Calculated properties

r²SCAN predicts that Li4BeTeBr4 (space group P3m1) has an energy of formation of -1.45 eV/atom.
PBE predicts that HfPH (space group P6_3/mmc) has an energy of formation of -0.86 eV/atom.
r2SCAN+U predicts that Ba2BiNiO6 (space group R-3m) has an energy of formation of -1.94 eV/atom.
HSE06 predicts that KBeH3 (space group C2/m) has an energy of formation of -0.28 eV/atom.
PBE gives BaCrFeAs2 (space group I-4m2) an energy of formation of -0.55 eV/atom.
r²SCAN predicts that K2LiVO4 (space group C222_1) has an energy of formation of -2.42 eV/atom.
r2SCAN+rVV10 predicts that KAlSi2S6 (space group P1) has an energy of formation of -1.10 eV/atom.
r²SCAN predicts that orthoferrite SmFeO3 has an energy of formation of -2.79 eV/atom. In the lab, it shows a formation enthalpy of -1355 kJ/mol (298.15 K, solid-state electrochemical cells and DSC).
r²SCAN gives SrCuNpN3 (space group Cmcm) an energy of formation of -0.96 eV/atom.
r2SCAN+rVV10 gives NbSeBr (space group P2_1/m) an energy of formation of -1.07 eV/atom.
r2SCAN+rVV10 predicts that Zn(OH)F (space group P63mc) has an energy of formation of -1.82 eV/atom.
r2SCAN+U gives TlNiPO4 (space group Pna21) an energy of formation of -1.88 eV/atom.
r2SCAN+rVV10 gives LaOs (space group P6_3/mmc) an energy of formation of -0.01 eV/atom.
HSEsol predicts that CsPd2AuSe4 (space group C2/m) has an energy of formation of -0.61 eV/atom.
r²SCAN predicts that NpPuAs3Te (space group P2_1/m) has an energy of formation of -1.02 eV/atom.
PBE+D3 gives KBiP2Se6 (space group P21) an energy of formation of -0.41 eV/atom.